First-principles data

Within MACE-MPA-0 (machine-learned potential), ordered Sn0.5Ge0.25Si0.25 [P2_1/m] (remark: without LO-TO splitting) is found to have a highest phonon wavenumber at q = 0 (without LO–TO splitting) of 315 cm-1.

zinc-blende SZn [F-43m] (uniaxial [111] strain of -2%) was studied in Stillinger-Weber (force field) (remark: without LO-TO splitting), where its highest phonon wavenumber at q = 0 (without LO–TO splitting) equals 476 cm-1. As measured, unstrained SZn (F-43m) has a highest zone-centre phonon of 277 cm⁻¹ (Raman scattering at room temperature).

Within MACE-MPA-0 (machine-learned potential), NbVCSi [R3m] (remark: without LO-TO splitting) is found to have a highest phonon wavenumber at q = 0 (without LO–TO splitting) of 520 cm-1.

OZn [F-43m] (uniaxial [111] strain of +3%) was studied in MS2 (remark: without LO-TO splitting), where its highest phonon wavenumber at q = 0 (without LO–TO splitting) equals 381 cm-1. In experiments on OZn (P63mc), the highest zone-centre phonon is 552 cm⁻¹ (the silent B1 mode, at 10 K, by inelastic neutron scattering, on a single crystal).

ordered Mg0.625Cd0.375S [P-42m] was studied in PET-MAD-S 1.6 (machine-learned potential) (remark: without LO-TO splitting), where its highest phonon wavenumber at q = 0 (without LO–TO splitting) equals 394 cm-1.

Within PBEsol+SOC, cubic Ag2O [Pn-3m] (remark: without LO-TO splitting) is found to have a highest phonon wavenumber at q = 0 (without LO–TO splitting) of 563 cm-1. Experiment gives it a highest zone-centre phonon of 540 cm⁻¹ (powder, 300 K, far-infrared absorption).

WC-type NW (-2.25% biaxial strain in (0001), no Poisson relaxation) was studied in PET-OMAD-S (machine-learned potential) (remark: without LO-TO splitting), where its highest phonon wavenumber at q = 0 (without LO–TO splitting) equals 513 cm-1.

Ge3N4 [I-43d] was studied in MACE-MPA-0 (machine-learned potential) (remark: without LO-TO splitting), where its highest phonon wavenumber at q = 0 (without LO–TO splitting) equals 783 cm-1. When Ge3N4 (Fd-3m) is measured, the highest zone-centre phonon is 854 cm⁻¹ (polycrystal, Raman).

Within PET-OMat-S (machine-learned potential), As3RbZn4 [P4/mmm] (ε_biax = -1.5% in the (001) plane) (remark: without LO-TO splitting) is found to have a highest phonon wavenumber at q = 0 (without LO–TO splitting) of 217 cm-1.

Within LDA, full-Heusler AlRu2Ti (remark: without LO-TO splitting) is found to have a highest phonon wavenumber at q = 0 (without LO–TO splitting) of 339 cm-1.

In2B3As5 [Imm2] was studied in PET-OMAD-S (machine-learned potential) (remark: without LO-TO splitting), where its highest phonon wavenumber at q = 0 (without LO–TO splitting) equals 587 cm-1.

AlTaO4 [Cmmm] was studied in WC (remark: without LO-TO splitting), where its highest phonon wavenumber at q = 0 (without LO–TO splitting) equals 845 cm-1.

C4HfNb3 [Pmmn] was studied in MACE-MPA-0 (machine-learned potential) (remark: without LO-TO splitting), where its highest phonon wavenumber at q = 0 (without LO–TO splitting) equals 638 cm-1.

ordered AlAs0.5Sb0.5 [P-4m2] (+2% biaxial strain in (001), no Poisson relaxation) was studied in PBE (remark: without LO-TO splitting), where its highest phonon wavenumber at q = 0 (without LO–TO splitting) equals 332 cm-1.

Within SevenNet-0 (machine-learned potential), In2AlP2As [P3m1] (remark: without LO-TO splitting) is found to have a highest phonon wavenumber at q = 0 (without LO–TO splitting) of 392 cm-1.

BaAl2 [Fd-3m] was studied in PBEsol (remark: without LO-TO splitting), where its highest phonon wavenumber at q = 0 (without LO–TO splitting) equals 269 cm-1.